Calculated properties

Within revPBE, an atomically thin sheet of cobalt chloride is found to have a max. atomic spin moment ms of 2.541 Bohr magnetons.

C3 Hf3 N4 Nb4 in No. 8 ([010] axis strained uniaxially by +0.5%) was studied in r2SCAN meta-GGA, where its density of states within about 0.4 eV of the Fermi energy equals 0.314 states/eV per atom, its strain energy Es equals 0.358 meV/atom and its longitudinal stress in uniaxial tension (+) or compression (−) equals 2.158 GPa.

Within vdW-DF, Mo1 Se4 W1 in No. 187 (+0.8% biaxial strain parallel to (0001)) is found to have a directional harmonic mean hole mass ⟨1/mh*⟩⁻¹ of 0.816 m_0.

Within PET-OMat-S (machine-learned potential), Ba2 O6 Sn1 Ti1 in No. 123 (+3% biaxial strain parallel to (001)) is found to have a cell volume per atom of 14 Å3/atom.

Hg1 S2 Sb1 in No. 166 was studied in DFT (PBE), where its ΔEf equals -0.1 eV per atom.

Within DFT (PBE), magnesium metagermanate in No. 140 (P = 2.5 GPa) is found to have a cell volume per atom of 10 Å3/atom. Experimentally, MgGeO3 (C2/c) at ambient pressure has a volume of 10.88 Å³/atom (293 K, diffraction).

Within DFT (PBEsol), L10 NiFe (+2.4% biaxial strain parallel to (001)) is found to have a density of states within about 0.2 eV of the Fermi energy of 0.657 states/eV per atom, a Fermi-surface average of vF of 4.518 10⁵ m/s, a DOS spin polarization near EF of -48.07 %, a max. atomic spin moment ms of 2.600 Bohr magnetons, a strain energy Es of 10.23 meV/atom and an average in-plane normal stress (+ tensile, − compressive) of 5.997 GPa. As measured, unstrained Fe0.5Ni0.5 (alloy, Fm-3m) has an ordered moment of 2.6 μB (for Fe, neutron diffraction and magnetometry).

As3 Ga3 V2 in No. 155 was studied in DFT (PBE), where its density of states within about 0.2 eV of the Fermi energy equals 0.606 states/eV per atom, its DOS spin polarization near EF equals 31.00 % and its max. atomic spin moment ms equals 0.783 Bohr magnetons.

Within DFT-LDA, Ge6 Si5 Sn1 in No. 6 (remark: doubtful: it includes the strain energy of another functional's geometry) is found to have a ΔEf of 0.1 eV per atom.

Ba1 O6 Sn1 Zr2 in No. 123 (P = 8 GPa) was studied in DFT (PBEsol), where its cell volume per atom equals 14 Å3/atom.

Within HSE06 hybrid DFT, rutile (titanium dioxide) (ε = +4.5% along [110], all other strain components zero) is found to have a calculated Eg of 3.3 eV. In the lab, unstrained TiO2 (rutile, P42/mnm) shows a band gap of 3.06 eV.

Within rev-vdW-DF2, Zn3GeO4 in Cm is found to have a mean distance between the zinc site and the 4 closest atoms of 2.057 Å.